First-principles data

LMBJ predicts that RbMnSb (space group P4/nmm) has a max. atomic spin moment ms of 3.859 μB. As measured, it has an ordered moment of 4.22 μB (for Mn, at 9.9 K, by neutron diffraction). HSE06 hybrid DFT gives MgCdCo2O4 (space group Cmmm) a max. atomic spin moment ms of 2.744 μB.